DFT results

| Compound | Symmetry | System | experiment | Theory | Compression modulus [GPa] |
|---|---|---|---|---|---|
| tetragonal CsHg4P3 | P4/mmm | - | - | r2SCAN+rVV10 | 35 |
| monoclinic RbOsOF4 | C2/m | - | - | r2SCAN+rVV10 | 48 |
| P-Ti3AlC | - | - | bulk modulus = 140.4 GPa (powder) | r2SCAN | 162 |
| rhombohedral LuSc2Pt4In | R-3m | - | - | r2SCAN | 145 |
| tetragonal MgPt2In | I4/mmm | - | - | r2SCAN | 157 |
| tetragonal Tl2HgGeTe4 | I-42m | - | - | r2SCAN+rVV10 | 28 |
| hexagonal Ni6Sn2Ge | P-62m | ISPIN = 1 | - | r2SCAN | 150 |
| NbWC2 | P-6m2 | - | - | PBE | 321 |
| WOs4 | P21/m | - | - | r2SCAN | 403 |
| orthorhombic BaCe2VN5 | Immm | - | - | r2SCAN | 165 |
| marcasite-type OsP2 | Pnnm | - | - | r2SCAN | 223 |
| rhombohedral ScC6 | R-3m | - | - | r2SCAN | 220 |